Simulation summary

DFT-r2SCAN gives rhombohedral BaPdInSn (R3m, #160) a resistivity from phonons at 300 K (in the basal plane) of 30.21 μΩ cm, a resistivity from phonons at 300 K (along c) of 65.97 μΩ cm, an electron-phonon coupling constant λ of 0.546 and an electrons' mean free path at 300 K of 6.401 nm. DFT-PBEsol gives orthorhombic Hf$_{3}$TaCN$_{3}$ (Pmm2, #25) a bulk modulus of 290 GPa. vdW-DF2 gives rhombohedral MgScCoNi$_{3}$ (R3m, #160) (remark: doubtful: it includes the strain energy of another functional's geometry) a formation energy of -0.35 eV per atom. DFT-r2SCAN predicts that cubic Ti$_{6}$Ga$_{2}$O (Fm$\bar{3}$m, #225) has a lattice constant a of 8.102 Å, a density of 5.528 g/cm³ and a mean distance to the nearest neighbour of 2.275 Å. SCAN predicts that Cs2K2OCl2 (I4/mmm) has a mean electron effective mass of 0.44 electron masses. r²SCAN+SOC predicts that orthorhombic V$_{5}$Si (Cmmm, #65) has a volume of 13.0 Å³ per atom. DFT-HSE06 gives tetragonal BaNi$_{2}$Pb$_{2}$O$_{7}$ (I4/mmm, #139) (remark: not the ground state; without LO-TO splitting) a highest zone-center phonon frequency of 680 cm⁻¹. PET-OMat-S (machine-learned potential) gives cubic CuPd$_{2}$Sn (Fm$\bar{3}$m, #225) a lowest optical phonon at the zone centre (negative if imaginary) of 115.2 cm⁻¹. DFT-r2SCAN predicts that rhombohedral Ge$_{2}$O$_{3}$ (R$\bar{3}$, #148) (remark: doubtful: it includes the strain energy of another functional's geometry) has a formation energy of -1.60 eV per atom. TM gives cubic ZrRu$_{2}$In (Fm$\bar{3}$m, #225) a density of states within about 0.2 eV of the Fermi level of 1.062 states/eV per atom and a mean Fermi velocity of 2.887 10⁵ m/s. DFT-r2SCAN predicts that tetragonal Zr$_{2}$Si (I4/mcm, #140) has a volume of 19.4 Å³ per atom. Experiment gives it a volume of 19.29 Å³/atom (diffraction). DFT-PBEsol predicts that delafossite CuAlO$_{2}$ (R$\bar{3}$m, #166) has a calculated band gap of 1.94 eV. SCAN gives AuBiOSe (Cmme) a density of states within about 0.2 eV of the Fermi level of 0.029 states/eV per atom. DFT-HSE06 predicts that rhombohedral Cd$_{5}$SSe$_{4}$ (R3m, #160) has a calculated smallest direct gap of 1.511 eV. DFT-PBEsol predicts that hexagonal ScP (P6$_{3}$/mmc, #194) has a density of states within about 0.2 eV of the Fermi level of 0.154 states/eV per atom. r²SCAN+D3(BJ) gives triclinic PtGe$_{3}$S$_{4}$Se$_{2}$Te$_{2}$ (P1, #1) a mean electron effective mass of 0.46 electron masses. DFT-PBEsol predicts that CdZn2SSe2 (Cm) has a bulk modulus of 64 GPa. DFT-PBEsol gives CdSc2InN (P4/mmm) (remark: without LO-TO splitting) a highest zone-center phonon frequency of 417 cm⁻¹. PET-OMat-S (machine-learned potential) gives Ba2NiAgAs2 (P-6m2) a bulk modulus of 50 GPa. DFT-HSE06 gives inverse Heusler Mn$_{2}$RuSn (F$\bar{4}$3m, #216) (-1.5% equibiaxial strain in (111)) a density of states within about 0.2 eV of the Fermi level of 0.271 states/eV per atom, a spin polarisation near the Fermi level of 52.21 %, a largest spin moment on one atom of 4.192 μB, an energy relative to the unstrained cell of 7.015 meV/atom and a mean in-plane stress, positive in tension of -4.826 GPa. DFT-PBEsol predicts that trigonal MgZn$_{5}$S$_{4}$Se$_{2}$ (P3m1, #156) has a static dielectric constant of 9.0. DFT-r2SCAN predicts that rock-salt InN (Fm$\bar{3}$m, #225) (+1% uniaxial strain parallel to [111]) has a volume of 12.7 Å³ per atom. In the lab, unstrained InN (P63mc) shows a volume of 15.39 Å³/atom (diffraction). DFT-PBEsol predicts that K2CaCdSb2 (P-4m2) (remark: doubtful) has a hole mass (harmonic mean over directions) of 0.308 m_e. DFT-HSE06 predicts that cubic NiCuTe (F$\bar{4}$3m, #216) has a calculated band gap of 0.00 eV. MACE-MPA-0 (machine-learned potential) predicts that cubic CdRhNiIn (F$\bar{4}$3m, #216) has a lowest optical phonon at the zone centre (negative if imaginary) of 127.6 cm⁻¹. PBEsol+SOC gives tetragonal Ga$_{2}$Se$_{2}$Te (I4$_{1}$md, #109) (-4.5% equibiaxial strain in (110)) a volume of 26.7 Å³ per atom. Measurements on unstrained Ga2Se2Te (I41md) find a volume of 28.26 Å³/atom (diffraction). DFT (LDA) gives hexagonal BN (+0.75% uniaxial strain parallel to [1$\bar{1}$00]) a lowest optical phonon at the zone centre (negative if imaginary) of 30.16 cm⁻¹. DFT (LDA) predicts that monoclinic ScInTe$_{2}$ (C2/m, #12) has a density of states within about 0.4 eV of the Fermi level of 0.294 states/eV per atom. DFT-PBEsol predicts that SrCdC2N4 (Cmcm) has a hole mass (harmonic mean over directions) of 1.801 m_e and a highest zone-centre vibration of the computed cell of 2201 cm⁻¹. optB88-vdW gives rhombohedral Au$_{2}$SnSb (R$\bar{3}$m, #166) a lowest optical phonon at the zone centre (negative if imaginary) of 74.93 cm⁻¹. DFT (LDA) predicts that tetragonal Na$_{2}$TlNbO$_{4}$ (I$\bar{4}$2m, #121) (-1% equibiaxial strain in (001)) has a calculated smallest direct gap of 3.481 eV. DFT-PBEsol gives monoclinic Sc$_{6}$NiRu$_{2}$Ir$_{3}$ (C2/m, #12) (remark: doubtful: it relaxed to a cell whose proportions differ from the given one's by over 8%) a density of states within about 0.4 eV of the Fermi level of 0.348 states/eV per atom, a shear modulus (Hill average) of 77.63 GPa, a Young's modulus (Hill average) of 201.3 GPa, a highest zone-centre vibration of the computed cell of 296.2 cm⁻¹, an energy of mixing from Sc2RuIr and Sc2NiIr in the P4/mmm structure of -19.96 meV/atom and a Poisson's ratio (Hill average) of 0.297.